DFT results

CaBi2TeSe3 [R3m] was studied in r2SCAN+rVV10, where its theoretical direct gap Eg^dir equals 0.93 eV.
Within r2SCAN, manganese dioxide [No. 87] is found to have a largest altermagnetic band splitting of 0.37 eV and a mean altermagnetic band splitting of 0.064 eV.
NaFeCr4S8 [No. 216] was studied in r2SCAN, where its E_form equals -0.99 eV per atom.
Within r2SCAN, anatase hafnia (no spin) is found to have a V/N of 14.0 Å3/atom. Experiment gives HfO2 (P21/c) a volume of 11.53 Å³/atom (diffraction).
Fe2SBr2 [Ibam] was studied in r2SCAN+rVV10, where its mass per unit volume equals 4.12 g cm⁻³, its formation energy with respect to competing phases equals 20 meV/atom and its atomization energy per atom equals 3.79 eV per atom.
RuCu3Si3 [No. 1] was studied in r2SCAN, where its E_form equals -0.20 eV per atom.
Within r2SCAN, Gd3In5O12 [No. 230] is found to have a mass per unit volume of 7.33 g cm⁻³, a formation energy with respect to competing phases of 82 meV/atom and an atomization energy per atom of 5.38 eV per atom.
Within r2SCAN+rVV10, the (110) surface of Li2HgTe2 [I-42d] is found to have a surface energy γ of 0.31 J/m².
CsFe2O4 [P6322] was studied in r2SCAN+U, where its theoretical Eg equals 0.31 eV.
Within r2SCAN, a (11-1) slab of tellurium trioxide [No. 5] (remark: may be polar) is found to have a surface energy γ of 0.39 J/m².
Within r2SCAN+rVV10, Co2Zr2TaN5 [No. 8] is found to have a mass per unit volume of 8.34 g cm⁻³, a formation energy with respect to competing phases of 74 meV/atom and an atomization energy per atom of 6.58 eV per atom.
barium orthophosphate [No. 166] was studied in r2SCAN+rVV10, where its bulk modulus K equals 87 GPa.